According to DFT-HSE06, a freestanding sheet of SnSSe (remark: doubtful) has a valence band maximum below the vacuum level of 6.83 eV.

According to DFT-PBEsol, cubic potassium metaniobate has a computed bandgap of 1.51 eV.

According to PBE+D3(BJ), gallium monophosphide (GaP) has a B0 of 83 GPa. When it is measured, the bulk modulus is 89 GPa (cubic).

According to DFT (LDA), antimony arsenide (SbAs) (R3m) (remark: without LO-TO splitting) has an ω_max(Γ) of 179 cm⁻¹.

At the DFT-PBE level, CdZn5O6 (P3m1) shows a volume of 13.1 Å3/atom.

According to MEAM (force field), bcc elemental iron (started as bcc) has a B0 of 173 GPa. Experiment gives it a bulk modulus of 168.3 GPa (isothermal).

According to DFT-PBEsol, trigonal tellurium (-1.2% uniaxial strain along [1-100]) has an E_strain of 0.619 meV per atom and a stress along the uniaxial loading direction (positive for tension) of -0.398 GPa.

At the DFT-PBE level, a freestanding sheet of Hf2TiS5Se shows a directional harmonic mean hole mass ⟨1/mh*⟩⁻¹ of 0.220 m_e.

At the DFT (LDA) level, NbReS4 (P-6m2) (remark: doubtful: it includes the strain energy of another functional's geometry) shows a heat of formation of -0.87 eV per atom.

At the DFT-PBEsol level, Ti3MoSi2C6 (C2) (-2% biaxial strain in the (001) plane) shows a DOS near EF (about ±0.4 eV) of 0.426 states/eV per atom, an E_strain of 5.621 meV per atom and an average in-plane stress (tensile positive) of -3.752 GPa.

According to LAK, SrAl2TiO6 (R32) has a volume of 10.3 Å3/atom.

According to rVV10, AlBNAs (P-6m2) has a volume of 17.5 Å3/atom.

At the DFT-r2SCAN level, YScSi2O7 (C2) (+1.6% biaxial strain in the (100) plane) shows a conduction-band effective mass of 1.93 m_e.

According to rigid-ion Morse (force field), Mg4SnSiO8 (C2/m) has a lowest zone-center optical phonon frequency (negative if imaginary) of 55.18 cm⁻¹.

According to PET-OMAD-S (machine-learned potential), TaMoGeSi3 (Amm2) (+1.5% biaxial strain in the (001) plane, other dimensions held) has an E_strain of 8.090 meV per atom and an average in-plane stress (tensile positive) of 5.878 GPa.

At the rev-vdW-DF2 level, lanthanum aluminum germanide (LaAlGe) (I4_1md) shows a volume of 23.8 Å3/atom. In experiments on it, the volume is 23.23 Å³/atom (diffraction).